Simulation summary

Q: What does r2SCAN+SOC give for Sr2Sc3InO8 (Cm)?
A: The volume is 12.8 Å³/atom.

Task: estimate the LDA result for gallium(II) sulfide (No. 166).
Answer: calculated band gap 1.35 eV
In the lab, GaS (3-layer polytype, R-3m) shows a band gap of 2.55 eV (film, room-temperature photoluminescence).

Q: What does HSE give for YPtP2 (No. 119)?
A: The density of states within about 0.2 eV of the Fermi level is 0.242 states/eV per atom, the mean Fermi velocity is 8.308 10⁵ m/s, the shear modulus (Hill average) is 71.08 GPa, the Young's modulus (Hill average) is 181.3 GPa, the elastic constant C11 is 192.1 GPa and the elastic constant C12 is 86.47 GPa.

Task: estimate the GGA-PBEsol result for RbTaOI2Br2 (No. 5).
Answer: mean electron mass 1.03 m_e